L10-ordered IrMn, +1.5% uniaxial strain along [001] by r2SCAN → lattice parameter a 2.748 Å, unit-cell edge length c 3.636 Å, mass per unit volume 14.95 g/cm³, average nearest-neighbor distance 2.661 Å, minimum first-shell distance around Mn 2.661 Å, longest Mn bond length in the first coordination shell 2.748 Å [measured: unstrained IrMn (P4/mmm): a = 2.726, c = 3.643 Å (diffraction)]